Simulation summary

## B1 calcium selenide
PET-MAD-S 1.6 (machine-learned potential) results
volume per atom: 26.2 Å³ per atom

## Co₃Ni (Pm3̄m)
EAM (force field) results
volume per atom: 11.9 Å³ per atom

## MgPbF₆ (P4/mmm), under an applied pressure of 3 GPa
PBEsol results
volume per atom: 17.1 Å³ per atom
measured: MgPbF6 (R-3) at ambient pressure: volume = 13.88 Å³/atom (diffraction)

## Y₃NiAlS₇ (P6₃), (0001) biaxial strain, ε = +1%
PBE results
remark: doubtful
volume per atom: 20.4 Å³ per atom

## Pr₄FeHg (F4̄3m)
PBE results
volume per atom: 28.2 Å³ per atom

## Ba₂SrTi₃O₉ (P3̄m1), -1% uniaxial deformation along [112̄0]
rigid-ion Morse (force field) results
volume per atom: 12.5 Å³ per atom

## lithium indium telluride (R3m)
PBE results
volume per atom: 33.8 Å³ per atom

## NaMoO2 (R-3m)
PBEsol results
volume per atom: 10.2 Å³ per atom

## SnHfSi₂O₈ (Pmmm)
PBE results
volume per atom: 10.5 Å³ per atom

## ordered W₀.₆Mo₀.₄Si₂ (C2/m)
SevenNet-0 (machine-learned potential) results
volume per atom: 13.7 Å³ per atom

## WS3 (P6/mmm), at 1 GPa
PBEsol results
volume per atom: 26.9 Å³ per atom

## WGeSi (Fdd2)
MACE-MPA-0 (machine-learned potential) results
volume per atom: 14.2 Å³ per atom

## ZrWO₅ (Pm), (001) biaxial strain, ε = -1%
PET-MAD-S 1.6 (machine-learned potential) results
volume per atom: 13.4 Å³ per atom

## Zr₂SnPtS₈ (C2/m), ordering with C2/m symmetry, 67% of pairs unlike
PET-OMat-S (machine-learned potential) results
volume per atom: 23.1 Å³ per atom

## Ti3Hf2C2N3 (R3m)
PBE results
volume per atom: 10.8 Å³ per atom

## La₂ZnZr₃O₁₀ (I4̄m2)
MACE-MPA-0 (machine-learned potential) results
volume per atom: 14.7 Å³ per atom